Er2Cu2O5 (Pna21): theory against experiment

Volume. Calculations give 12.72 Å³/atom with r2SCAN+U and 12.71 Å³/atom with r2SCAN meta-GGA. In the lab it is 12.95 Å³/atom (diffraction).